Task: estimate the r²SCAN result for monoclinic TaNi7 (space group C2/m) (spins ferromagnetic).
Answer: heat of formation -0.1 eV atom⁻¹

Q: What does LAK give for Os2Sb2TeS (space group P-1) (-2.4% uniaxial strain along [010])?
A: The calculated smallest direct gap is 1.118 eV.

Task: estimate the HSE06 result for monoclinic Cs2CdSnTeSe3 (space group Cm) (on the lattice of Cs2ZnSnTeSe3).
Answer: calculated electronic band gap 2.6 eV

Task: estimate the rVV10 result for C5H10N2O5 (space group C2/c) (at 1.5 GPa).
Answer: unit-cell edge length a 18.83 angstrom, cell length b 6.348 angstrom, c lattice constant 5.940 angstrom, calculated density 1.667 g/cm^3, average distance from each atom to its closest neighbor 1.109 angstrom and shortest center-to-vertex distance in the N coordination polyhedron 1.021 angstrom
In experiments on C5H10N2O5 (C2/c), a = 18.725, b = 6.512, c = 6.421 Å (150 K, X-ray diffraction, on the paper's own axes).